First-principles data

With optPBE-vdW, we obtain for SrCaAg (Cmcm, No. 63) a DOS within ~0.4 eV of EF of 0.913 states/eV per atom.
Calculations on a sheet of CrSCl (two layers, parallel, Cl over Cl) with LDA (remark: doubtful) yield an ionization potential of 6.33 eV.
With TPSS, we obtain for Ag2AuSn (P3m1, No. 156) a volume of 19.3 Å^3/atom.
Calculations on CoIrAl2 (P4/mmm, No. 123) ((1+1) SL) with PBEsol yield a net magnetic moment μ of 0.05 μB/atom.
Calculations on ZrTiAl6 (I4mm, No. 107) ((1+1) SL) with LDA yield a DOS within ~0.4 eV of EF of 0.326 states/eV per atom, a Hill-averaged shear modulus GH of 92.57 GPa, an isotropic Young's modulus in the Voigt–Reuss–Hill (VRH) scheme of 218.5 GPa, a highest Γ-point phonon frequency of the simulation cell of 355.6 cm-1, an isotropic Poisson ratio (VRH) of 0.180 and a speed of sound (longitudinal, polycrystalline) of 7.726 km s⁻¹.
With r²SCAN+rVV10, we obtain for Hf3Zr3Pt4Ni2 (Pm, No. 6) ((1+1) SL) a DOS within ~0.4 eV of EF of 0.655 states/eV per atom.
Calculations on Cd4SeTe3 (P3m1, No. 156) with SCAN (remark: doubtful: it includes the strain energy of another functional's geometry) yield a formation enthalpy of -0.52 eV atom⁻¹.
With r²SCAN, we obtain for Zr8FeNiCo2 (P42_12, No. 90) ((2+2) SL) a formation enthalpy of -0.16 eV atom⁻¹.
With MACE-MPA-0 (machine-learned potential), we obtain for CdTiAl2 (P4/mmm, No. 123) a K0 of 103 GPa.
With r²SCAN+SOC, we obtain for AgLaPd2Al2 (P-3m1) a DOS within ~0.4 eV of EF of 0.534 states/eV per atom.
Calculations on SiGeSe2S2 (P2_1, No. 4) ((2+2) SL) with PET-MAD-S 1.6+D3(BJ) (machine-learned potential) yield a formation enthalpy of -0.53 eV atom⁻¹.
Calculations on CuCNSe (P6_3mc, No. 186) with MACE-MPA-0 (machine-learned potential) yield a highest Γ-point phonon frequency of the simulation cell of 2206 cm-1.
With optPBE-vdW, we obtain for LuScMn2Ru2Si2Ge2 (C222, No. 21) ((1+1) SL) a net magnetic moment μ of 0.55 μB/atom.
Calculations on Pt10InPb (Pmmm, No. 47) with PBEsol yield a volume of 15.9 Å^3/atom.
Calculations on K2FeRuO6 (Fm-3m, No. 225) ((1+1) SL) with r²SCAN (remark: doubtful) yield a net magnetic moment μ of 0.40 μB/atom.
With optB86b-vdW, we obtain for Ta3Al (Cmcm, No. 63) a formation enthalpy of -0.14 eV atom⁻¹. Experiment gives Ta3Al (phase not stated) a formation enthalpy of -37.2 kJ/mol (298 K, Knudsen effusion mass spectrometry).
With LDA, we obtain for Rb2MnBr2Cl2 (I4/mmm, No. 139) ((1+1) SL) (remark: not the ground state; doubtful: the gap is so narrow that the bands may be inverted) an electron effective mass m* of 1.10 m₀.
With HSE06, we obtain for Hf2Fe3As2 (R3m, No. 160) a calculated Eg of 1.42 eV.
Calculations on rock-salt ZnO (Fm-3m) with rigid-ion Morse (force field) yield a K0 of 191 GPa. In experiments on it, the bulk modulus is 202.5 GPa (powder, 300 K, high-pressure X-ray diffraction).
Calculations on MnNiAl2 (P4/mmm, No. 123) with PBEsol yield a net magnetic moment μ of 0.52 μB/atom. In the lab, Ni0.5Mn0.5Al (alloy, Pm-3m) shows a saturation moment per atom of 0.385 μB (4 K, vibrating sample magnetometry).
With r²SCAN, we obtain for Ta2Nb5V5 (P2/c, No. 13) ((2+2) SL) a D_calc of 9.281 g/cm^3, a mean distance to the closest neighbouring atom of 2.626 angstrom, a unit cell dimension a of 5.529 angstrom, a unit cell dimension b of 8.949 angstrom, a unit-cell parameter c of 7.819 angstrom and an angle β between the conventional lattice vectors a and c of 90.76 deg.
With PBEsol, we obtain for Mn2Co2SiGe (P-3m1, No. 164) ((2+2) SL) a Hill-averaged shear modulus GH of 79.56 GPa, an isotropic Young's modulus in the Voigt–Reuss–Hill (VRH) scheme of 210.9 GPa, an isotropic Poisson ratio (VRH) of 0.325, a speed of sound (longitudinal, polycrystalline) of 6.180 km s⁻¹, a S-wave velocity of the polycrystalline material of 3.144 km s⁻¹ and a θD^el of 467.5 K.
Calculations on HfFeIr2Co2AlGa (Pm) (2 + 2 superlattice) with PBEsol yield a D_calc of 12.82 g/cm^3, a mean distance to the closest neighbouring atom of 2.551 angstrom, a unit cell dimension a of 6.054 angstrom, a unit cell dimension b of 4.223 angstrom, a unit-cell parameter c of 8.446 angstrom and an angle β between the conventional lattice vectors a and c of 90.00 deg.
Calculations on Zr6Ge2N (P-31m) with PET-MAD-S 1.6 (machine-learned potential) yield a volume of 20.6 Å^3/atom.
With PBEsol, we obtain for FeNi4 (I4/m, No. 87) a volume of 10.5 Å^3/atom.
Calculations on Mo2BC2 (Imm2) with PBEsol yield a DOS within ~0.4 eV of EF of 0.480 states/eV per atom.
With r²SCAN+D3(BJ), we obtain for Sn4S4Se3Te (P3m1) a unit cell dimension a of 3.768 angstrom, a unit-cell parameter c of 24.72 angstrom, a D_calc of 5.287 g/cm^3, a mean distance to the closest neighbouring atom of 2.659 angstrom and an average nearest-neighbor distance around Sn (CN = 6) of 2.674 angstrom.
Calculations on Ti3Sn (Pm-3n, No. 223) with r²SCAN yield a formation enthalpy of -0.32 eV atom⁻¹.
With PBEsol, we obtain for Fe4Pt6CoNi (P4/mmm, No. 123) ((1+1) SL) a formation enthalpy of -0.16 eV atom⁻¹.
Calculations on Mo2RhCo (P4/mmm, No. 123) with r²SCAN+rVV10 yield a volume of 13.5 Å^3/atom.
Calculations on RbGaS2 (Ama2, No. 40) with HSE06 yield a D_calc of 2.762 g/cm^3, a mean distance to the closest neighbouring atom of 2.550 angstrom, a unit cell dimension a of 5.964 angstrom, a unit cell dimension b of 12.44 angstrom, a unit-cell parameter c of 7.106 angstrom and an average nearest-neighbor distance around Ga (CN = 4) of 2.285 angstrom.
With MS2, we obtain for lautite (CuAsS) (remark: doubtful: it includes the strain energy of another functional's geometry) a formation enthalpy of -0.13 eV atom⁻¹. In experiments on it, the formation enthalpy is -64.11 kJ/mol (298 K, EMF with Cu+ solid electrolyte).